Calculated properties

MEAM (force field) predicts that tetragonal CSi7 (No. 115) (-1.5% uniaxial strain along [110]) has an atomic volume of 17.4 Å^3/atom.

PET-OMat-S (machine-learned potential) gives rhombohedral Ga4NAs2Sb (No. 160) an atomic volume of 22.1 Å^3/atom.

LDA predicts that CrB (P63/mmc) has an atomic volume of 8.7 Å^3/atom. In the lab, CrB (Cmcm) shows a volume of 8.50 Å³/atom (diffraction).

r2SCAN predicts that rock-salt InSb has an atomic volume of 28.2 Å^3/atom. In experiments on InSb (F-43m), the volume is 34.12 Å³/atom (diffraction).

PBEsol gives trigonal Co4Cu2AgIr (No. 156) an atomic volume of 12.7 Å^3/atom.

PET-OMAD-S (machine-learned potential) predicts that monoclinic ZnCu2SiSSe3 (No. 9) has an atomic volume of 19.9 Å^3/atom.

HSE06+D3 gives triclinic C51H33Cl3O4S4 (No. 1) (at 2 GPa) an atomic volume of 9.8 Å^3/atom. In the lab, C51H33Cl3O4S4 (P1) at ambient pressure shows a volume of 11.00 Å³/atom (150 K, diffraction).

SevenNet-0 (machine-learned potential) gives tetragonal AuRbC2 (No. 131) an atomic volume of 28.2 Å^3/atom.

PBEsol gives orthorhombic PtPdZr2Ge2 (No. 26) an atomic volume of 16.7 Å^3/atom.

rVV10 gives triclinic C14H6Br2O2 (No. 2) (at 4 GPa) an atomic volume of 9.9 Å^3/atom. When C14H6Br2O2 (P-1) at ambient pressure is measured, the volume is 11.91 Å³/atom (100 K, diffraction).

r2SCAN+SOC predicts that tetragonal CdZnAg2Pd4 (No. 123) has an atomic volume of 15.8 Å^3/atom.

PET-MAD-S 1.6 (machine-learned potential) predicts that wurtzstannite CdCu2GeS4 (-1% biaxial strain in the (010) plane) has an atomic volume of 19.6 Å^3/atom. Measurements on unstrained CdCu2GeS4 (Pmn21) find a volume of 19.85 Å³/atom (diffraction).